According to DFT-LDA, GaNi6Ti (P4/mmm, #123) (applied [100]–[001] shear of +5.4%) has an electronic DOS in a window of about ±0.2 eV centered on the Fermi energy of 0.779 states/eV per atom.
At the GFN1-xTB (tight binding) level, Pt2Mo2Se7Te (P3m1, #156) shows a mean atomic volume of 19 Å³/atom.
At the r²SCAN+D3(BJ) level, TaPt2S3Se3 (Cm) (+3.6% biaxial strain in the (100) plane) shows a calculated band gap of 0.0 eV.
At the HSE06 hybrid DFT level, ZrCoGe2 (P4/nmm) shows a calculated band gap of 0.0 eV.
At the optPBE-vdW level, Co2Cu2In2BiSb (P1) (P1 order with 67% unlike pairs) shows an electronic DOS in a window of about ±0.4 eV centered on the Fermi energy of 0.605 states/eV per atom.
According to DFT (PBEsol), Mg6STe5 (P3m1, #156) has a lowest zone-centre optic mode frequency (negative when imaginary) of 22.77 cm⁻¹, an average electronic part of the relative permittivity of 5.433, a strong-absorption edge at α = 10 × 10⁴ cm⁻¹ of 3.476 eV, a R(589 nm) of 21.32 %, a refractive index at a wavelength of 589 nm of 2.714 and an extinction coefficient κ (λ = 589 nm) of 0.053.
At the BEEF-vdW level, Al4Ir2Mn (R-3m, #166) shows a mean atomic volume of 15 Å³/atom.
According to r2SCAN meta-GGA, B7As3Sb4 (R3) (-3.6% biaxial strain in the (0001) plane) has a hole eff. mass (directional harmonic avg.) of 0.231 m₀ and an average in-plane stress (tensile positive) of -13.13 GPa.
At the SevenNet-l3i5 (machine-learned potential) level, Pb2Ti3O8 (C2/m) shows a mean atomic volume of 14 Å³/atom.
At the DFT (PBEsol) level, an isolated sheet of H2CoO2 (UUD spin structure) shows a magnetic moment per atom of 0.2 Bohr magnetons per atom.
At the r²SCAN+D3(BJ) level, Ga5H9 (I4mm) shows a formation energy per atom of 0.2 eV per atom.
At the DFT (PBEsol) level, CuNi2 (P-3m1, #164) ((0001) biaxial strain, ε = +0.75%) shows a magnetic moment per atom of 0.3 Bohr magnetons per atom.
At the rSCAN level, Ti4AlC2Se (P-6m2) (remark: doubtful: it includes the strain energy of another functional's geometry) shows a formation energy per atom of -1.0 eV per atom.
At the r2SCAN meta-GGA level, PuPt2 (Fd-3m) shows a mean atomic volume of 19 Å³/atom. When PuPt2 (Fd-3m) is measured, the volume is 18.53 Å³/atom (diffraction).
According to DFT (PBEsol), SnTi3 (Pm-3m, #221) (remark: doubtful) has a mean Fermi velocity ⟨v_F⟩ of 1.914 10⁵ m/s.
At the r2SCAN meta-GGA level, In5Au3Co3Pd (P3m1, #156) shows a formation energy per atom of 0.0 eV per atom.